We ran r2SCAN+rVV10 on L12 TaRh₃ (+2.4% [001] uniaxial strain) and found that its volume is 14.5 Å³ per atom. In experiments on unstrained TaRh3 (Pm-3m), the volume is 14.38 Å³/atom (diffraction). We ran DFT (LDA) on Rb2SeF4Br2 (I4/mmm) and found that its volume is 23.9 Å³ per atom. We ran DFT-HSE06 on tetragonal Ta₃Cr (P4/mmm) ((100) biaxial strain, ε = +1%) and found that its volume is 16.7 Å³ per atom. When cubic Li₄HF₃ (Pm-3m) is calculated with DFT-r2SCAN, the volume is 8.0 Å³ per atom. When orthorhombic NbZrTa₂N₄ (Pmm2) is calculated with DFT-r2SCAN, the volume is 10.9 Å³ per atom. When rhombohedral Hf₃N₄ (R-3m) is calculated with PET-MAD-S 1.6 (machine-learned potential), the volume is 11.9 Å³ per atom. In the lab, Hf3N4 (I-43d) shows a volume of 10.75 Å³/atom (diffraction). We ran DFT-PBEsol on YRu2AlSi (I4mm) and found that its volume is 17.0 Å³ per atom. We ran SG4 on Sc2CuIn (P4/mmm) and found that its volume is 19.3 Å³ per atom.